Computed values

[HSE06@PBE] ordered GeS0.5Se0.5, 2D sheet: calculated largest gap near EF = 1.601 eV, calculated occupied-unoccupied gap = 1.601 eV
[HSE06@PBE] ordered W0.5Mo0.5Se2 (No. 51), S replacing Se (S_Se) (next to 2 Mo and 1 W), on 1 of 16 sublattice sites: calculated largest gap near EF = 1.220 eV, calculated occupied-unoccupied gap = 1.220 eV [experiment: W0.5Mo0.5Se2 (monolayer, P63/mmc): optical gap 1.57 eV (monolayer, 300 K, photoluminescence)]
[HSE06@PBE] magnesium zinc oxide MgZn5O6 (No. 156): calculated largest gap near EF = 2.570 eV, calculated occupied-unoccupied gap = 2.570 eV
[PBE0@PBE] Hf2S4Se2Zr (No. 12), neutral S on the Se site (S_Se), periodic cell with 27 atoms: calculated largest gap near EF = 2.152 eV, calculated occupied-unoccupied gap = 2.152 eV